First-principles data

Ti12HfIn3 (Imm2) / GGA-PBEsol / mean atomic volume: 17.6 Å^3/atom
O (P42/mnm), at 3 GPa / PBEsol+D3 / mean atomic volume: 13.7 Å^3/atom
Al2Se5 (C2/m) / PET-MAD-S 1.6+D3(BJ) (machine-learned potential) / mean atomic volume: 24.9 Å^3/atom
scheelite-type PbWO4 (I41/a) / HSE06 / mean atomic volume: 15.3 Å^3/atom [expt.: volume = 14.99 Å³/atom (290 K, diffraction)]
Ta4GaB (P4/mcc) / GGA-PBEsol / mean atomic volume: 15.0 Å^3/atom
BaZrIrAl (F-43m) / MACE-MPA-0 (machine-learned potential) / mean atomic volume: 20.9 Å^3/atom
PuGe3 (Pm-3m) / GGA-PBEsol (remark: not the ground state) / mean atomic volume: 18.3 Å^3/atom
C4N5Te3 (P-1) / r2SCAN+D3(BJ) / mean atomic volume: 16.4 Å^3/atom